r²SCAN gives InGaB2As3Sb (Cm) an average distance from In to its 4 nearest neighbors of 2.601 Å and an average distance from Ga to its 4 nearest neighbors of 2.498 Å. r²SCAN+D3(BJ) predicts that TiPt2S2Se4 (P3m1) has a calculated density of 7.186 g cm⁻³, an average nearest-neighbour interatomic distance of 2.472 Å, a lattice parameter a of 3.614 Å, a cell length c of 16.71 Å and an average distance from the Ti site to its 6 nearest neighbors of 2.515 Å. PET-OMAD-S (machine-learned potential) predicts that La2SrSnO6 (R-3) has an elastic stiffness constant C44 of 34.47 GPa, a Poisson's ratio from the Hill-averaged bulk and shear moduli of 0.269, a polycrystalline longitudinal elastic wave velocity vl of 4.388 km/s, a shear sound speed (polycrystalline) of 2.466 km/s and a Debye temperature from elastic wave velocities of 323.5 K. PBEsol predicts that tetragonal barium tungstate ((001) biaxial strain, ε = -3%) has an E_strained − E_unstrained of 11.05 meV/atom and a direction-averaged in-plane stress σip (positive for tension) of -3.715 GPa. rVV10 predicts that HfZrPtSe6 (P3m1) has an electronic density of states near the Fermi level (within about 0.2 eV) of 0.098 states/eV per atom, a VRH shear modulus G of 24.34 GPa, a VRH-averaged elastic modulus E of 60.43 GPa, an elastic stiffness constant C11 of 118.9 GPa, an elastic stiffness constant C12 of 30.19 GPa and an elastic stiffness constant C13 of 15.79 GPa. r²SCAN gives NbAsS (Immm) (uniaxial strain ∥ [001]: +3%, transverse dimensions constant) an electronic density of states near the Fermi level (within about 0.2 eV) of 0.779 states/eV per atom, an E_strained − E_unstrained of 10.56 meV/atom and a uniaxial normal stress (compression negative) of 6.282 GPa. r²SCAN gives AgHg2AlTe4 (I-42m) a volume per atom of 33.0 Å³ per atom. PBEsol gives Na2CdI4 (Cmmm) a low-frequency dielectric constant of 7.6. HSE06 gives GaAl2N3 (P63mc) (-1% biaxial strain in the (0001) plane) a calculated band-gap energy of 4.63 eV. In the lab, GaAl2N3 (alloy, P63mc) shows a band gap of 4.87 eV (film, optical transmittance and reflectance). r²SCAN gives Ga2S2Te (I41md) ((110) biaxial strain, ε = -0.75%) (remark: without LO-TO splitting) a highest phonon wavenumber at q = 0 (without LO–TO splitting) of 388 cm^-1. PET-MAD-S 1.6 (machine-learned potential) gives CaLa2Ga (P4mm) a VRH shear modulus G of 13.82 GPa, a VRH-averaged elastic modulus E of 35.69 GPa, an elastic stiffness constant C11 of 41.98 GPa, an elastic stiffness constant C12 of 13.98 GPa, an elastic stiffness constant C13 of 26.96 GPa and an elastic stiffness constant C33 of 40.54 GPa. rSCAN gives Sr2CuN2 (I4/mmm) an electronic density of states near the Fermi level (within about 0.2 eV) of 0.753 states/eV per atom.